First-principles data

compound; symmetry; case; functional; remark; result; experiment
ZB GaAs (110); -; d_slab = 8.2 Å; HSE06@PBE; -; calculated band-gap energy 1.71 eV; bulk GaAs (cubic, F-43m): band gap 1.42 eV (direct)
BiSbSe₃; R3m, No. 160; free-standing 2D crystal, 1 ML; optB86b-vdW; doubtful: it includes the strain energy of another functional's geometry; ΔEf -0.26 eV atom⁻¹; -
FePtSi4; R-3m; neutral Pt vacancy, 24-atom cell, from the pure elements; PET-MAD-S 1.6 (machine-learned potential); -; E_f 3.54 eV; -
InGaP2; P3m1; -; PBEsol; -; "unit-cell edge length a 3.986 Å; c 6.594 Å"; -
Li₂AgAl₃O₆; C2/m, No. 12; -; SCAN; -; "calculated max. energy gap near EF 2.921 eV; calculated energy gap between occupied and unoccupied states 2.921 eV"; -
MgSiN₂ (112̄0); P3m1, No. 156; d_slab = 6.2 Å; PBEsol; -; surface formation energy 1.09 J/m²; -
SbNbS₄; P6̄m2, No. 187; Ge incorporated on the Sb sublattice, 25% Ge-doped; LDA; -; density of states within about 0.4 eV of the Fermi energy 0.596 states/eV per atom; -
Ga₂Al₃As₅ (112̄0); Cm, No. 8; d_slab = 4.0 Å; PET-OMat-S (machine-learned potential); -; surface formation energy 0.53 J/m²; -
Cs₂SnBr₂I₄; I4/mmm, No. 139; -; SevenNet-l3i5+D3(BJ) (machine-learned potential); -; ΔEf -1.32 eV atom⁻¹; -
Zr₂TiN₃; I4/mmm, No. 139; neutral vacancy on the Zr sublattice, simulation box of 30 atoms; PBE; -; density of states within about 0.4 eV of the Fermi energy 0.309 states/eV per atom; -
MoVS₄; Pmmn, No. 59; free-standing 2D crystal, 1 ML; PBE+D3(BJ); -; energy of cleavage 0.59 J/m²; -
ferroelectric LiTaO₃; -; -; PBEsol; -; volume per atom 10.5 Å³ per atom; volume 10.57 Å³/atom (293 K, diffraction)
Al2AsSb; P3m1; -; PET-OMAD-S (machine-learned potential); without LO-TO splitting; highest phonon wavenumber at q = 0 (without LO–TO splitting) 344 cm⁻¹; -
InBeN; Cmce, No. 64; -; PBEsol; -; density of states within about 0.4 eV of the Fermi energy 0.096 states/eV per atom; -
Rh2Bi; Fm-3m; neutral Bi vacancy, 24-atom cell, Rh-rich; PBEsol; -; E_f 3.39 eV; -
SbNbN₂Cl₂; R3m, No. 160; free-standing 2D crystal, thickness of 2 layers; SevenNet-0+D3(BJ) (machine-learned potential); -; energy of cleavage 0.33 J/m²; -